First-principles data

* iron digermanide (FeGe2) (space group Fmmm), (110) biaxial strain, ε = +1%: RPBE net magnetization 0.0 μB per atom
* lead zirconium tin oxide (Pb2ZrSnO6) (space group Amm2), (100) biaxial strain, ε = -2.25%: GGA-PBEsol orientationally averaged effective hole mass (harmonic average) 0.553 m_0, average in-plane normal stress (+ tensile, − compressive) -7.475 GPa
* dicobalt silicide (Co2Si) (space group P63/mmc), at 10 GPa: SCAN calculated Eg 0.0 eV [observed: Co2Si (Pnma) at ambient pressure: band gap 0 eV (metallic, no gap)]
* Ag6SiMoO8 (space group R3), +1.5% biaxial strain in the (10-10) plane: PET-OMat-S (machine-learned potential) V/N 16 Å³ per atom
* Nb2O5 (space group Cmmm): GGA-PBEsol calculated Eg 1.5 eV [observed: Nb2O5 (phase not stated): band gap 3.4 eV (n-type)]
* gold diantimonide (AuSb2) (space group Fm-3m): r²SCAN lowest q = 0 optical phonon frequency ν_opt (minus sign if imaginary) 73.98 cm⁻¹
* HfZrSe4 (space group C2/m), -1% uniaxial strain along [100]: DFT-LDA calculated Eg 0.0 eV
* tetragonal CsAuI3 (space group I4/mmm), -1.2% biaxial strain in the (100) plane: GGA-PBE calculated smallest valence-to-conduction band gap at the same k-point 0.767 eV [observed: unstrained CsAuI3 (I4/mmm): band gap 1.06 eV (powder, optical absorption edge)]
* V4GaS8 (space group F-43m), -0.8% biaxial strain in the (110) plane: CHGNet 0.3.0 (machine-learned potential) V/N 18 Å³ per atom [observed: unstrained V4GaS8 (F-43m): volume 17.34 Å³/atom (diffraction)]
* Cd4S2SeTe (space group Cm), +3% [010] uniaxial strain, lateral dimensions fixed: Stillinger-Weber (force field) energy difference ΔE with respect to the unstrained lattice 6.891 meV/atom, uniaxial normal stress (compression negative) 2.627 GPa
* Co3IrSiGe (space group Pm): r²SCAN density of states within about 0.4 eV of the Fermi energy 0.609 states/eV per atom, spin polarization ratio near the Fermi energy -40.99 %, maximum atom-resolved spin moment 1.510 μB
* tin silicide (SnSi7) (space group Pm): GGA-PBE V/N 22 Å³ per atom
* fluorite-type PtSn2 (space group Fm-3m): DFT-LDA density of states within about 0.2 eV of the Fermi energy 0.341 states/eV per atom, Fermi-surface average of vF 8.901 10⁵ m/s
* Sn2SeTe (space group R-3m), using the Pb2SeTe cell parameters: GGA-PBE lowest q = 0 optical phonon frequency ν_opt (minus sign if imaginary) -72.04 cm⁻¹
* TiOHCl (space group Pmm2), (001) biaxial strain, ε = +1.6%: GGA-PBE density of states within about 0.2 eV of the Fermi energy 0.367 states/eV per atom, Fermi-surface average of vF 2.391 10⁵ m/s, spin polarization ratio near the Fermi energy 1.91 %, maximum atom-resolved spin moment 0.852 μB
* Au-Ag-In-Bi compound AuAg7InBi (space group Pm): PBEsol+D3(BJ) density of states within about 0.2 eV of the Fermi energy 0.287 states/eV per atom
* In5As3Sb2 (space group Imm2): SevenNet-0 (machine-learned potential) K0 39 GPa
* gallium (Ga) (space group Cmce), at 8 GPa: r²SCAN lowest q = 0 optical phonon frequency ν_opt (minus sign if imaginary) 85.78 cm⁻¹
* nickel monoaluminide (NiAl) (space group P63/mmc): DFT-LDA density of states within about 0.2 eV of the Fermi energy 0.312 states/eV per atom
* SrSn3Te4 (space group Pm-3m): GGA-PBE formation energy -0.6 eV per atom
* Ta-W-Co compound Ta2WCo9 (space group R3m): MACE-MPA-0 (machine-learned potential) formation energy -0.2 eV per atom
* CdZn3STe3 (space group Pmm2): r2SCAN+rVV10 average electron effective mass 0.12 m_0
* indium gallium selenide (In3GaSe4) (space group P3m1): MACE-MPA-0+D3(BJ) (machine-learned potential) Voigt–Reuss–Hill shear modulus 15.60 GPa, Hill Young's modulus EH 40.04 GPa, elastic tensor component C11 71.06 GPa, elastic tensor component C12 26.84 GPa, elastic tensor component C13 11.06 GPa, elastic tensor component C33 47.36 GPa
* Mg2Zn2S3Se (space group P3m1): GGA-PBEsol formation energy -1.1 eV per atom